* silver gold strontium oxide AgAuSrO<sub>2</sub> (C2/c): DFT (LDA) formation energy -1.4 eV/atom
* AlBi2Se4 (R-3m), on the lattice of InBi2Se4: HISS density of states within about 0.2 eV of the Fermi level 0.448 states/eV per atom
* stishovite (silica): GW (G₀W₀@PBEsol) calculated smallest direct gap 8.180 eV [measured: optical gap = 8.75 eV (single crystal, 290 K, optical absorption threshold)]
* yttrium silver selenide YAgSe<sub>2</sub> (P-42<sub>1</sub>m): DFT-PBEsol hole mass (harmonic mean over directions) 0.494 m_e, shear modulus (Hill average) 28.50 GPa, Young's modulus (Hill average) 73.44 GPa, elastic constant C11 92.19 GPa, elastic constant C12 43.04 GPa
* NiCu6 (R-3): HISS volume 12 Å³/atom
* Ni3Fe (I4/mmm): PET-OMat-S (machine-learned potential) bulk modulus 169 GPa
* Ge<sub>4</sub>S<sub>5</sub>Te<sub>3</sub> (P3m1): DFT (LDA) density of states within about 0.4 eV of the Fermi level 0.388 states/eV per atom
* CdGa4O7 (C2/c): B3PW91 calculated band gap 4.0 eV
* Lu<sub>2</sub>Pt intermetallic (Pnma): DFT-r2SCAN density of states within about 0.4 eV of the Fermi level 0.820 states/eV per atom
* Fe<sub>3</sub>Cu<sub>2</sub>Co<sub>2</sub> intermetallic (C2/m), on the lattice of Ru3Cu2Co2: MS1 magnetic moment 1.7 μB/atom
* zinc cobalt telluride ZnCoTe<sub>2</sub> (P-4m2): DFT (LDA) (remark: doubtful: it relaxed to a cell whose proportions differ from the given one's by over 8%) magnetic moment 0.0 μB/atom
* Ge<sub>3</sub>MnSSe<sub>3</sub> (Cm): BLYP (remark: not the ground state; doubtful: the gap is so narrow that the bands may be inverted) hole mass (harmonic mean over directions) 0.130 m_e
* PuAl<sub>2</sub> intermetallic (Cmmm): DFT-PBEsol volume 18 Å³/atom
* magnesium cadmium zinc telluride MgCd<sub>2</sub>ZnTe<sub>4</sub> (R3m), R3m order with 10% unlike pairs: DFT-PBEsol volume 32 Å³/atom
* tetragonal calcium titanate (I4/mcm), -2.25% uniaxial strain along [001]: mTASK (remark: doubtful) electron effective mass 0.79 m_e
* Au<sub>2</sub>CoGeS<sub>4</sub> (Pmn2<sub>1</sub>), spins ferromagnetic: DFT-r2SCAN largest spin moment on one atom 2.366 μB